Simulation summary

crystal; symmetry; case; experiment; theory; remark; result
Ni4CuAu; P-3m1; 1 + 1 superlattice; -; r²SCAN; -; "density of states within about 0.4 eV of the Fermi energy 0.873 states/eV per atom; spin polarization around the Fermi energy -65.54 %; maximum site-projected spin moment 0.827 μ_B"
CsCl-type NdCd; -; -; -; HSE; doubtful: the run may have ended in a false, metastable or unconverged electronic or spin state; "density of states within about 0.4 eV of the Fermi energy 2.273 states/eV per atom; spin polarization around the Fermi energy 72.60 %; maximum site-projected spin moment 3.819 μ_B"
rhombohedral TiVN2; R-3m, #166; (1,1) superlattice; -; RPA@r2SCAN; -; formation energy per atom -1.42 eV/atom
tetragonal MoWAg2CuAl3; P4mm, #99; (1,1) superlattice; -; r²SCAN; -; formation energy per atom 0.18 eV/atom
cubic Co8N; Fm-3m, #225; -; -; GGA-PBEsol; -; formation energy per atom 0.00 eV/atom
tetragonal WMoRuRh; P4/mmm, #123; (2,2) superlattice; -; TM; -; calculated energy band gap 0.00 eV
Ru2CoNi2Al3; R3m; -; -; HSE; -; "density of states within about 0.4 eV of the Fermi energy 0.333 states/eV per atom; spin polarization around the Fermi energy -24.47 %; maximum site-projected spin moment 2.290 μ_B"
cubic WCo4Pt; F-43m, #216; -; -; PET-OMat-S (machine-learned potential); -; bulk modulus K 176 GPa
tetragonal ScIr2Ge; I4/mmm, #139; -; -; r²SCAN; -; "density 13.75 g/cm3; mean nearest-neighbor separation 2.722 Å; lattice parameter a 4.143 Å; length of lattice vector c 7.064 Å; average distance from Ge to its 12 nearest neighbors 2.791 Å"
TaTiSi2; Pmc21; 2 + 2 superlattice; -; MACE-MPA-0 (machine-learned potential); -; bulk modulus K 165 GPa
Ga2Al2PAs3; Pmm2; -; -; HSE; -; "lattice parameter a 3.967 Å; unit-cell parameter b 7.936 Å; length of lattice vector c 5.605 Å; density 4.226 g/cm3; mean nearest-neighbor separation 2.409 Å; average distance from Al to its 4 nearest neighbors 2.426 Å"
Nb5V5Cr2; Pmmm; 1 + 1 superlattice; -; GGA-PBEsol; -; density of states within about 0.4 eV of the Fermi energy 1.320 states/eV per atom
orthorhombic Cs2PdBi2; Cmcm, #63; -; -; PBE0; -; calculated energy band gap 1.65 eV
FeCo2Ni2; P4/m; 1 + 1 superlattice; -; TASK; -; magnetization M 1.61 μB per atom
FeRuSi4; Pmma; 2 + 2 superlattice; -; SCAN; -; "R at 589 nm 41.02 %; real part of the complex refractive index at 589 nm 3.917; 589 nm extinction coefficient 1.546; real part of the complex refractive index at 193 nm 2.752; 193 nm extinction coefficient 2.815"
Sr2FeCuO4; Amm2; 1 + 1 superlattice; -; r²SCAN; -; average distance from Fe to its 4 nearest neighbors 1.933 Å
Hf2CoIrNi2Si6; R3m; 1 + 1 superlattice; -; PET-OMat-S (machine-learned potential); -; bulk modulus K 154 GPa
VPd2; Immm; -; -; r²SCAN; -; formation energy per atom -0.28 eV/atom
Ag8InSbBi2; P-4m2; 1 + 1 superlattice; -; HSE; -; calculated energy band gap 0.00 eV
L12 TiIr3; -; -; volume = 14.21 Å³/atom (diffraction); r²SCAN; -; average volume per atom 14.3 Å3/atom
tetragonal LaAg2AlIn; I4mm, #107; (3,3) superlattice; -; TM; -; formation energy per atom -0.30 eV/atom
orthorhombic CdSnSe; Cmme, #67; -; -; r2SCAN-L; -; "R at 589 nm 60.41 %; real part of the complex refractive index at 589 nm 4.310; 589 nm extinction coefficient 3.918; real part of the complex refractive index at 193 nm 0.733; 193 nm extinction coefficient 1.494"
orthorhombic BaAg2ZnGe; Imm2, #44; -; -; GGA-PBEsol; -; average volume per atom 22.4 Å3/atom
chromium sulfide chloride; -; two-dimensional structure, bilayer, parallel stacking, Cl over Cl; -; TM; -; maximum site-projected spin moment 2.968 μ_B